Simulation summary

Task: estimate the revTPSS result for a zinc-blende InP(110) slab [F-43m, No. 216] (12.6 Å film).
Answer: electron affinity χ 4.06 eV
Experimentally, it has an electron affinity of 4.4 eV ((110) face, derived from the photoelectric threshold).

Q: What does r²SCAN give for HfZr2NbTi4Si8 [Pmm2] (remark: doubtful: it includes the strain energy of another functional's geometry)?
A: The E_f is -0.48 eV atom⁻¹.

Q: What does revPBE give for a vanadium-for-osmium substitution in rutile OsO2 (1 in 8) (remark: doubtful: it includes the strain energy of another functional's geometry)?
A: The substitutional energy is -3.85 eV.

Q: What does HSE06@PBE give for a sheet of MoSeTe [C2/m] (1 layer)?
A: The computed Eg is 1.60 eV.

Q: What does GGA-PBE give for the (001) surface of Ni [Fm-3m] (3.5 Å film)?
A: The specific surface energy is 2.17 J/m^2.
When Ni (Fm-3m) is measured, the mean surface energy is 1.94 J/m² (at melting point, in vacuum, zero creep).

Q: What does r2SCAN+D4 give for an ordered Ga0.75Al0.25N(010) slab [C2/m, No. 12] (4.5 Å film)?
A: The specific surface energy is 2.98 J/m^2.

Task: estimate the GGA-PBE result for a sheet of TaNbW2S8.
Answer: electronic density of states near the Fermi level (within about 0.4 eV) 0.421 states/eV per atom and ΔE_mix vs. isostructural 2D NbWS4 and 2D TaWS4 -0.354 meV atom⁻¹

Task: estimate the GGA-PBE result for a sheet of Mo4TeSe7 (remark: doubtful: the cell and its end members may not have kept one structure).
Answer: ΔE_mix vs. isostructural 2D MoSe2 and 2D MoTe2 4.371 meV atom⁻¹

Q: What does HSE03 give for an antimony-for-silicon substitution (site 3 of 5) in SnSi5 [P3m1, No. 156] (1 in 20) (remark: doubtful: the step to a band edge, which was taken from another method's bands, may not hold here)?
A: The computed energy gap between occupied and unoccupied states is 0.000 eV.

Q: What does HSEsol give for Ba2SrHfTi2O9 [Cmmm, No. 65]?
A: The computed Eg is 3.56 eV.

Q: What does GGA-PBE give for the (10-10) surface of RuCu2Al6 [P-3m1] (14.1 Å film)?
A: The specific surface energy is 1.47 J/m^2.

Q: What does PBE+D3(BJ) give for ordered Hf0.75Zr0.25S1.25Se0.75 [Cm, No. 8]?
A: The lattice parameter a is 24.45 Å, the b lattice parameter is 3.655 Å and the lattice parameter c is 6.323 Å.

Task: estimate the SevenNet-l3i5 (machine-learned potential) result for MnP-type PdGe.
Answer: E_f -0.45 eV atom⁻¹

Q: What does optB88-vdW give for a neutral silicon vacancy defect (site 9 of 11) in GeSi11 [Cm, No. 8] (36-atom cell, Ge-rich) (remark: doubtful: it includes the strain energy of another functional's geometry)?
A: The energy of formation is 2.85 eV.

Task: estimate the PET-OMat-S (machine-learned potential) result for PtPdSi4 [R-3m, No. 166].
Answer: E_f -0.18 eV atom⁻¹

Q: What does vdW-DF give for a Sn7S2Se5(100) slab [C2/m, No. 12] (8.4 Å film)?
A: The computed direct gap Eg,dir is 0.453 eV.

Task: estimate the SevenNet-l3i5 (machine-learned potential) result for a SrAu2(11-20) slab [P6/mmm, No. 191] (7.2 Å film).
Answer: specific surface energy 0.56 J/m^2

Q: What does GGA-PBEsol give for GeSi2C2Sn [Imm2]?
A: The electronic density of states near the Fermi level (within about 0.2 eV) is 0.250 states/eV per atom, the Hill shear modulus is 68.74 GPa and the isotropic Young's modulus in the Voigt–Reuss–Hill (VRH) scheme is 173.3 GPa.

Q: What does r²SCAN give for a lead-for-aluminum substitution (site 4 of 5) in InAl5N6 [Cm, No. 8] (1 in 10)?
A: The computed largest gap near EF is 1.528 eV and the computed energy gap between occupied and unoccupied states is 0.000 eV.

Q: What does GGA-PBEsol give for a neutral F vacancy in rutile MgF2 [P42/mnm] (under -2.4% of biaxial strain in the (001) plane, 24-atom cell)?
A: The total magnetization of the cell is 1 μ_B and the maximum site-projected spin moment is 0.044 μ_B.

Q: What does GGA-PBE give for the (100) surface of IrSbTe [Pca21] (16.0 Å film)?
A: The ionization potential is 4.79 eV.

Q: What does r²SCAN give for a CsTaTe3(10-10) slab [P6_3/mmc, No. 194] (13.8 Å film)?
A: The electron work function is 3.85 eV.

Q: What does GGA-PBEsol give for Al2B2PN3 [Fmm2]?
A: The E_f is -0.62 eV atom⁻¹.

Q: What does HSE06@PBE give for a Mg2SnS3(10-10) slab [P-3m1, No. 164] (9.8 Å film)?
A: The computed Eg is 1.60 eV.